First-principles data

Task: estimate the OFR2 result for ZrSi2 (space group Cmcm).
Answer: volume per atom 17 Å^3/atom
Experimentally, it has a volume of 16.79 Å³/atom (diffraction).

Q: What does HSE give for Cu2CdGeSeTe3 (space group Cm) (+1.5% biaxial strain in the (001) plane)?
A: The volume per atom is 28 Å^3/atom.

Task: estimate the MACE-MPA-0 (machine-learned potential) result for monoclinic Cu2Y2Mg2As3P (space group #8).
Answer: volume per atom 20 Å^3/atom

Task: estimate the BEEF-vdW result for monoclinic AlInSc2N4 (space group #12).
Answer: volume per atom 11 Å^3/atom

Q: What does BLYP give for trigonal SnGe7C4 (space group #156)?
A: The volume per atom is 17 Å^3/atom.

Q: What does optB88-vdW give for triclinic AlTlZnSeTe3 (space group #1)?
A: The volume per atom is 32 Å^3/atom.

Task: estimate the LDA result for B4 MgS.
Answer: volume per atom 22 Å^3/atom
Measurements on MgS (Fm-3m) find a volume of 17.61 Å³/atom (diffraction).

Task: estimate the GGA-PBEsol result for orthorhombic TaGeSi (space group #22).
Answer: volume per atom 15 Å^3/atom

Q: What does SevenNet-0 (machine-learned potential) give for tetragonal CoNdSi3 (space group #107)?
A: The volume per atom is 16 Å^3/atom.

Q: What does GGA-PBEsol give for monoclinic ScLuNa2SeS3 (space group #6)?
A: The volume per atom is 21 Å^3/atom.

Q: What does r2SCAN+D3(BJ)+SOC give for LuIr (space group P63/mmc) (+2.4% uniaxial strain along [0001])?
A: The volume per atom is 21 Å^3/atom.
Measurements on unstrained LuIr (Pm-3m) find a volume of 18.46 Å³/atom (diffraction).

Q: What does r²SCAN give for Sn4Ge2Si3C3 (space group Cm)?
A: The volume per atom is 20 Å^3/atom.

Q: What does HSE12s+SOC give for orthorhombic Pd2WTi3 (space group #65)?
A: The volume per atom is 16 Å^3/atom.

Task: estimate the TPSS result for orthorhombic PtGe2 (space group #58).
Answer: volume per atom 18 Å^3/atom
Experimentally, it has a volume of 17.39 Å³/atom (diffraction).

Q: What does HSE give for Ag2Te2S (space group C2/m)?
A: The volume per atom is 28 Å^3/atom.

Task: estimate the r²SCAN result for MgCdSTe (space group R3m).
Answer: volume per atom 29 Å^3/atom